crystal & space group & functional & formation energy [eV/atom] & observed \\
\hline
cubic Al20 La1 V2 & Fd$\bar{3}$m & BLYP & -0.23 & - \\
orthorhombic Cs1 Cu1 S3 Zr1 & Cmcm & PBEsol & -1.34 & - \\
hexagonal erbium disilicide & - & RPBE & -0.45 & - \\
monoclinic Al1 O8 Te2 V1 & P2$_{1}$/c & r²SCANh & -1.96 & - \\
orthorhombic S3 Ta1 Tl1 & Pnma & revTPSS & -0.79 & - \\
delta-TiH2 & Fm-3m & r²SCAN & -0.54 & formation enthalpy = -144.4 kJ/mol (powder, experimental value quoted from a compilation) \\
cubic perovskite cesium lead chloride & - & MS2 & -1.60 & - \\
orthorhombic BiO(IO$_{3}$) (bismuth oxyiodate) & Pca2$_{1}$ & revPBE & -0.57 & - \\